First-principles data

The (100) surface of RbAgO2 in C2/c (9.8 Å film) was studied in HISS, where its calculated smallest direct gap equals 3.017 eV.
a (10-11)-oriented ilmenite-type zinc metastannate surface (thickness t = 13.1 Å) was studied in HISS, where its calculated smallest direct gap equals 3.912 eV. Measurements on bulk ZnSnO3 (R-3) find a band gap of 3.7 eV (powder, optical absorption).
Within HSEsol+SOC, a (100)-oriented stannite-type HgCu2GeTe4 surface (thickness t = 9.2 Å) is found to have a calculated smallest direct gap of 0.451 eV.
Within sX-LDA, BiNa2Cs in P-3m1 (remark: doubtful: the gap is so narrow that the bands may be crossed or inverted) is found to have a calculated smallest direct gap of 0.130 eV.
Within HSE, a (11-20)-oriented GaSiO3 surface in P-31m (thickness t = 9.4 Å) is found to have a calculated smallest direct gap of 4.758 eV.
Within r²SCAN, a (11-20)-oriented LaLi2NaP2 surface in P-3m1 (thickness t = 4.3 Å) is found to have a calculated smallest direct gap of 1.681 eV.
The (010) surface of MgCdTe2 in Cm (11.4 Å film) was studied in HSE03, where its calculated smallest direct gap equals 2.478 eV.
Within r²SCAN, a (100)-oriented AuRbSeS2 surface in C2/c (thickness t = 9.1 Å) (remark: doubtful: the cells may differ in a second way, such as a distortion that only some of them made, so their differences needn't come from the stated change) is found to have a calculated smallest direct gap of 1.714 eV.
Within HSE12s+SOC, MoCaBa2O6 in C2/m is found to have a calculated smallest direct gap of 3.763 eV.
a (100)-oriented BiMgCa surface in I4/mmm (thickness t = 4.5 Å) was studied in HSEsol, where its calculated smallest direct gap equals 0.527 eV.
a (010)-oriented LuSeO3Cl surface in Pnma (thickness t = 6.8 Å) was studied in HSE, where its calculated smallest direct gap equals 6.268 eV.
ordered Mg0.5Cd0.5S0.5Se0.5 in Pm was studied in HSE, where its calculated smallest direct gap equals 2.523 eV.
a (110)-oriented CaSrGe surface in F-43m (thickness t = 5.2 Å) was studied in PBEsol+D3(BJ), where its calculated smallest direct gap equals 0.867 eV.
Pb2SrCs2Se4 in C2/m was studied in HSE, where its calculated smallest direct gap equals 1.734 eV.
a (001)-oriented pseudobrookite TiSc2O5 surface (thickness t = 15.0 Å) was studied in r2SCAN+D3(BJ), where its calculated smallest direct gap equals 3.678 eV.
A 2D sheet of ZrSSe in Pmn21 (3 ML) was studied in HSE06+D3, where its calculated smallest direct gap equals 1.516 eV.